[r2SCAN meta-GGA] Hf2ZrN (Cmmm): lattice constant a = 4.860 Å, length of lattice vector b = 9.080 Å, c lattice constant = 3.199 Å, ρ_calc = 10.87 g/cm³, average distance from each atom to its closest neighbor = 2.236 Å, minimum first-shell distance around N = 2.171 Å
[r²SCAN+rVV10] HfS3 (P21/m), +1.8% shear strain between [100] and [010]: E_strained − E_unstrained = 0.785 meV per atom, shear stress τ = 0.686 GPa
[DFT (PBEsol)] orthorhombic Co₃NiCu₂In₂ (Fmmm): average volume per atom = 12.8 A^3/atom
[r2SCAN meta-GGA] L12 FePd₃, +3% biaxial strain parallel to (110): magnetic moment per atom = 1.11 Bohr magnetons per atom; vs experiment: unstrained FePd3 (Pm-3m): saturation moment per atom = 1.09 μB (experimental moment per formula unit)